First-principles data

Task: estimate the r2SCAN result for wurtzite beryllium sulfide.
Answer: volume 14.5 Å³ per atom

Q: What does r2SCAN give for orthorhombic lead metaniobate (space group Pbcn)?
A: The volume is 13.7 Å³ per atom.
As measured, PbNb2O6 (R3m) has a volume of 13.62 Å³/atom (diffraction).

Q: What does r2SCAN give for Sc2B2C (space group R-3m)?
A: The volume is 11.3 Å³ per atom.

Q: What does r2SCAN give for orthorhombic lutetium oxide (space group Pbcn)?
A: The volume is 13.2 Å³ per atom.
Experimentally, Lu2O3 (I213) has a volume of 13.94 Å³/atom (diffraction).

Q: What does r2SCAN give for tetragonal AlBe₂CuTe₄ (space group I4̄)?
A: The volume is 24.9 Å³ per atom.

Q: What does r2SCAN give for Hf5N4 (space group P-3m1)?
A: The volume is 12.9 Å³ per atom.

Task: estimate the r2SCAN+rVV10 result for rhombohedral TaCu₃Te₃S (space group R3m).
Answer: volume 24.4 Å³ per atom

Q: What does r2SCAN give for tetragonal BePa₂B₁₀ (space group I4/mmm)?
A: The volume is 9.5 Å³ per atom.

Q: What does r2SCAN give for Na3HTe (space group Pnma)?
A: The volume is 23.3 Å³ per atom.

Task: estimate the r2SCAN result for trigonal Cd₂MgPrCsS₅ (space group P3m1).
Answer: volume 27.3 Å³ per atom

Q: What does r2SCAN give for tetragonal diniobium nitride (space group P4/mmm)?
A: The volume is 13.6 Å³ per atom.

Task: estimate the r2SCAN result for monoclinic Cu₃Ni₅Mn₂Gd₂ (space group P2/m).
Answer: volume 14.5 Å³ per atom

Q: What does vdW-DF3-opt2 give for 1T-TaS2 (space group P-3m1)?
A: The volume is 19.0 Å³ per atom.
When TaS2 (Fmm2) is measured, the volume is 35.06 Å³/atom (diffraction).

Q: What does r2SCAN give for Hf2Ti2N3 (space group C2/m)?
A: The volume is 12.0 Å³ per atom.

Q: What does r2SCAN give for rhombohedral In₂Sc₂Te₃Se (space group R3m)?
A: The volume is 29.5 Å³ per atom.

Task: estimate the r2SCAN result for hexagonal Ba₂Rb₂O (space group P6₃/mmc).
Answer: volume 49.9 Å³ per atom

Task: estimate the PBEsol result for monoclinic Y₃CS (space group C2/m).
Answer: volume 21.7 Å³ per atom

Q: What does r2SCAN give for cubic AlCoV₆ (space group Pm3̄)?
A: The volume is 12.9 Å³ per atom.

Task: estimate the r2SCAN result for monoclinic Ni₇Fe₃Gd₂ (space group P2/m).
Answer: volume 14.0 Å³ per atom

Task: estimate the HSE06 result for rhombohedral Mn₃Mg₂O₈ (space group R3̄m).
Answer: volume 10.1 Å³ per atom

Task: estimate the PBEsol result for cubic BiSc₃N (space group Pm3̄m).
Answer: volume 17.6 Å³ per atom

Q: What does r2SCAN give for In4Sn3 (space group R-3m)?
A: The volume is 27.0 Å³ per atom.

Task: estimate the HSE06 result for ZrRh2Cd (space group Fm-3m).
Answer: volume 16.5 Å³ per atom

Q: What does r2SCAN+rVV10 give for monoclinic KSbSe₂ (space group C2/c)?
A: The volume is 32.1 Å³ per atom.
Experimentally, KSbSe2 (P-1) has a volume of 30.48 Å³/atom (diffraction).